DFT results

YNbSi [I4/mmm, No. 139]
functional: r2SCAN
average volume per atom: 21 Å³/atom

(10-12)-oriented hcp Y surface
functional: PBE
work function Φ: 2.8 eV
experiment: Y (P63/mmc): work function 2.95 eV (zero-temperature intercept of linear fit in T)

BaSn2IF5 [Pmma]
functional: r2SCAN+rVV10
E_form: -2.8 eV per atom

CdTh(AsO4)2 [I-4, No. 82]
functional: r2SCAN+rVV10
mass density: 7.07 g/cc
cohesive energy of the solid: 5.24 eV per atom
experiment: Cd0.5Th0.5AsO4 (alloy, zircon, I41/amd): density 6.287 g/cm³ (X-ray density from lattice constants)

KLa5In2N2 [Pmma], (001) surface
functional: PBE
surface formation energy: 0.3 J m⁻²

Si with 9×10¹⁴ cm⁻³ As at +0.36% strain
functional: VASP (PBEsol)
remark: the next with an even envelope
level spacing ΔE (ground to next level): 4.10 meV

−2% strained Au/Pt(111)
functional: VASP (RPBE)
lowest swap energy with the first subsurface layer: 0.25 eV
vertical distance of OH above the scaling line: 0.21 eV
overpotential for ORR: 0.829 V
dissolution potential U_diss: 1.56 V

K2CuCl3 [Cmcm]
functional: rev-vdW-DF2
mass density: 2.76 g/cc
E_compound − E_competing phases: 25 meV per atom

CaPbTeO6 [P312, No. 149]
functional: r2SCAN+rVV10
calculated band gap E_g: 2.3 eV

(110)-oriented NbSBr surface [Imm2, No. 44]
functional: the study of adsorption in HSE06 (starting from r2SCAN's structures)
E_ads of CO (HSE06): -0.83 eV

SrCl2 [P4/nmm, No. 129]
functional: r2SCAN+rVV10
magnetic moment per atom: 0.0 μB/atom

(10-12)-oriented 211 MAX phase V2AlC surface
functional: r2SCAN+rVV10
surface formation energy: 2.9 J m⁻²

La2ScMg [Fm-3m], (111) surface
functional: PBE
surface formation energy: 0.9 J m⁻²

KAs4O6Cl [P6/mmm]
functional: HSE06
calculated minimum direct band gap: 4.70 eV

ErAl2Ge2 [P-3m1]
functional: r2SCAN
remark: 4f levels left out
calculated band gap E_g: 0.0 eV

CsCaPO4 [P31c, No. 159]
functional: a hybrid's calculation of manganese's light (HSE06 ΔSCF on r2SCAN+U's structure, scaled to measurement)
Mn²⁺ emission energy: 2.47 eV

AcPtSn [P63/mmc, No. 194]
functional: r2SCAN+rVV10
magnetic moment per atom: 0.1 μB/atom

beta-MgSO4
functional: DD-r2SCANH
calculated band gap E_g: 10.6 eV

Sc2CF2 [P-3m1, No. 164]
functional: r2SCAN
E_form: -2.7 eV per atom

CdBeTe2 [I-42d]
functional: r2SCAN
mass density: 5.55 g/cc
E_compound − E_competing phases: 23 meV per atom
cohesive energy of the solid: 2.85 eV per atom

GaSb:Cd (N_Cd = 10^20.05 cm⁻³, T_growth = 700 °C, anion share = 0.9)
functional: our DFT code (r2SCAN)
log10 of the hole concentration in cm⁻³: 20.05
acceptor depth: 0.0120 eV
log₁₀ solid solubility (cm⁻³): 20.32
dopant chemical potential relative to saturation: -0.155 eV

CuScO2, doped with 10^20.5 cm⁻³ Mg, grown at 450 °C with anion share 1 and copper share 0.5 and 10^−0.5 bar of hydrogen, annealed at 450 °C
functional: HSE06 with PBEsol spin-orbit and vibrational shifts
remark: hydrogen from H2 or its compound with the anion, whichever gives it the lower chemical potential
acceptor depth: 0.256 eV

Li2EuTe2 [P-3m1, No. 164]
functional: r2SCAN+rVV10
remark: the magnetic order is undecided
magnetic moment per atom: 1.4 μB/atom

ThOI2 [R3m, No. 160]
functional: r2SCAN+rVV10
mass density: 7.24 g/cc
E_compound − E_competing phases: -34 meV per atom
cohesive energy of the solid: 5.55 eV per atom

GaSb doped with zinc (10^19.65 cm⁻³) and tellurium (10^17.55 cm⁻³) and annealed at 400 °C following growth at 600 °C in 10^−1 bar of hydrogen with anion share 1
functional: VASP (PBEsol with hybrid band edges)
log10 of the hole concentration in cm⁻³: 19.65
log10 of the compensating charge density in cm⁻³: 17.35
log₁₀ solid solubility (cm⁻³): 20.42
dopant chemical potential relative to saturation: -0.307 eV

AgBe2InTe4 [I-4, No. 82]
functional: HSE06
calculated band gap E_g: 1.6 eV

(0001)-oriented ScInS2 surface [P63/mmc, No. 194], a different cut
functional: r2SCAN+rVV10
remark: may be polar
surface formation energy: 0.7 J m⁻²

boron-doped 4H-SiC with a doping concentration of 10^19.5 cm⁻³, grown at 2200 °C, an anion share of 1 and a hydrogen pressure of 10^−1 bar
functional: VASP (PBEsol with hybrid band edges)
remark: hydrogen from H2 or its compound with the anion, whichever gives it the lower chemical potential
log10 of the hole concentration in cm⁻³: 16.87
log10 of the compensating charge density in cm⁻³: 17.12
dopant chemical potential relative to saturation: -0.141 eV

ordered CsI0.5Cl0.5 [I4/mmm, No. 139]
functional: r2SCAN+rVV10
average volume per atom: 41 Å³/atom

CaNi2As2 [I4/mmm], (103) surface, no spin
functional: r2SCAN+rVV10
work function Φ: 4.1 eV

Si:O (thickness 4 µm, background doping 5e14 cm⁻³)
functional: drift-diffusion with capture rates from HSE06-corrected PBE levels and PBE couplings
log10 of the current density in the dark: -18.5 A/cm²

Zr5Te4 [I4/m, No. 87]
functional: r2SCAN+rVV10
E_form: -1.0 eV per atom